Calculated properties

compound; space group; system; method; remark; result; experiment
layered hexagonal phase of GaN with a boron cation fraction of 4.17%, constrained to stay flat; -; pinned to the wurtzite polymorph's (0001) surface mesh, biaxial in-plane strain of +3%, cation disorder from a single Ga46B2N48 SQS; r2SCAN; not checked against measurements; "cell parameter a 3.252 Å; c-axis lattice parameter 4.902 Å"; -
polar orthorhombic (Pca21) ZrO2 with Ca on 3.12% of the cation sites and Mo on 3.12% of the cation sites; -; 0 GPa, Zr30CaMoO64 quasirandom supercell, single configuration; r2SCAN; not checked against measurements; "cell parameter a 5.296 Å; lattice parameter b 5.076 Å; c-axis lattice parameter 5.104 Å"; -
zinc-blende-type AlN alloyed with Er at a cation fraction of 8.33%; -; 0 GPa, Al44Er4N48 quasirandom supercell, single configuration; PBEsol; not checked against measurements; cell parameter a 4.443 Å; -
B2 ScRh; Pm-3m; -; RPBE; -; unit-cell edge length a 3.257 Å; a = 3.204 Å (CsCl type)
arsenic-substituted AlN in the wurtzite structure at an anion-site concentration of 4.17%; -; relaxed lattice, Al48N46As2 simulation cell; PBEsol; not checked against measurements; "cell parameter a 3.149 Å; c-axis lattice parameter 5.038 Å"; -
TaC; Fm-3m; -; r2SCAN; -; unit-cell edge length a 4.467 Å; a = 4.455 Å
polar orthorhombic (Pca21) HfO2 with Gd on 6.25% of the cation sites and compensating vacancies on 1.56% of the O sites; -; (111) film, equibiaxial strain +3%, one SQS realization, cell contents Hf30Gd2O63; r2SCAN; not checked against measurements; "cell parameter a 5.338 Å; lattice parameter b 5.124 Å; c-axis lattice parameter 5.133 Å"; -
zinc-blende-type AlN alloyed with Ca and Zr at cation fractions of 8.33% and 8.33%, respectively; -; 0 GPa, Al40Ca4Zr4N48 quasirandom supercell, single configuration; r²SCAN+rVV10; not checked against measurements; cell parameter a 4.484 Å; -